Computed values

At the optB88-vdW level, Pb substituting for Sn in Na10SrSn12 in I-43m (1 in 24) (remark: doubtful: it includes the strain energy of another functional's geometry) shows a ΔE_sub of 0.21 eV.

At the PET-OMat-S (machine-learned potential) level, B4 Nb1 Sr1 in Cmmm, #65 shows a cell volume per atom of 11.3 Å^3/atom.

At the rev-vdW-DF2 level, In_Sn (next to 6 S) in Hf2 S7 Se1 Sn2 in P3m1, #156 (1/6 substitution) (remark: doubtful: the moment doesn't fit the electron count, so bands are partly filled on this k-mesh) shows a total spin moment per cell of 0.766 μ_B and a maximum atom-resolved spin moment of 0.077 μ_B.

According to LDA, neutral Al_As (site 7 of 7) in Al5 As7 In3 P1 in Cm, #8 (48-atom host supercell, chemical potentials taken from the elemental phases) (remark: doubtful: it includes the strain energy of another functional's geometry) has an energy of formation of 3.50 eV.

At the MACE-MPA-0 (machine-learned potential) level, Co5 Fe3 Ni2 in Cm, #8 shows a cell volume per atom of 11.3 Å^3/atom.

In the lab, Ag2Se (P212121) shows a band gap of 0.2 eV (polycrystal). At the HISS+SOC level, silver selenide (Ag2Se) in Pnma, #62 shows a calculated lowest direct band-gap energy E_dir of 0.532 eV.

At the HSEsol level, an Al2 La3 Sn2(100) slab in Immm, #71 (8.8 Å thick film) (remark: doubtful: it includes the strain energy of another functional's geometry) shows an E_surf of 1.16 J/m².

According to SevenNet-l3i5 (machine-learned potential), Zn4Cd2SnO8 in I4/mmm (remark: doubtful: the cell and its end members may not have kept one structure) has an energy relative to the composition-weighted average of Cd6SnO8 and Zn6SnO8 in their Fm-3m forms of 66.06 meV/atom.

At the SCAN+rVV10 level, Ba2HoTaO6 in Fm-3m shows a maximum atom-resolved spin moment of 3.931 μ_B.

According to HSE06, the (11-20) surface of Rb2LiAlF6 in P-3m1 (11.7 Å film) has an ionization potential of 8.73 eV.

According to r2SCAN+D3(BJ)-ATM, the (101) surface of Sc5CuZn4 in P4/mmm (9.6 Å film) has a vacuum work function of 3.59 eV.

At the r²SCAN level, Cr1 Cs2 Cu2 Te4 in C2/m, #12 shows a mean interatomic distance between copper and its 6 nearest neighbouring atoms of 2.638 Å.

According to rVV10, an atomically thin sheet of In6 S2 Se3 Te1 in Cm, #8 (2L) has a hole effective mass (harmonic mean over directions) of 5.584 m0.

According to r2SCAN+SOC, Ag6 Au1 In2 in C2/m, #12 has a DOS within ~0.4 eV of EF of 0.263 states/eV per atom.

According to HSE06, neutral V_At in potassium astatide (KAt) in Fm-3m, #225 (32 atoms per supercell) has a calculated largest gap near EF of 3.107 eV, a calculated HOMO-LUMO gap of 0.183 eV, a total spin moment per cell of 1 μ_B and a maximum atom-resolved spin moment of 0.005 μ_B.

At the MACE-MPA-0 (machine-learned potential) level, C1 Sb1 Ti2 in P63/mmc, #194 shows an E_form of -0.75 eV/atom.